| formula | space group | system | theory | cell volume per atom [Å3/atom] | measured |
|---|---|---|---|---|---|
| orthorhombic CdSnO₃ | Pnma, No. 62 | - | PBE | 12.7 | - |
| tetragonal Ba₂Zn₃As₂O₂ | I4/mmm, No. 139 | +3% (100) biaxial strain | PBEsol | 19.4 | - |
| orthorhombic HfTa₃ | Cmmm, No. 65 | under uniaxial strain of -3% in the [001] direction | PBEsol | 18.3 | - |
| tetragonal LiAgIn₂Se₄ | I4̄, No. 82 | - | PBEsol | 26.5 | - |
| 3C-SiC | F-43m | -3% biaxial strain in the (111) plane | PET-OMAD-S (machine-learned potential) | 9.8 | unstrained SiC (F-43m): volume = 10.35 Å³/atom (diffraction) |
| W3Mo2 | C2/m | +2% biaxial strain in the (010) plane | PET-OMAD-S (machine-learned potential) | 15.9 | - |
| monoclinic ordered Ge₁.₅Si₁.₅N₄ | Pm, No. 6 | - | PBE | 11.8 | - |
| Mg5ZnO6 | Cmmm | +1% biaxial strain in the (001) plane | PET-OMat-S (machine-learned potential) | 9.9 | - |